KP (P212121): theory against experiment

Volume
- expt.: 27.59 Å³/atom (diffraction)
- calculated, HSE06: 28.25 Å³/atom
- calculated, PBEsol: 27.28 Å³/atom
- calculated, PET-OMAD-S (machine-learned potential): 27.14 Å³/atom
- calculated, r2SCAN+rVV10: 27.2 Å³/atom
- calculated, r2SCAN: 27.91 Å³/atom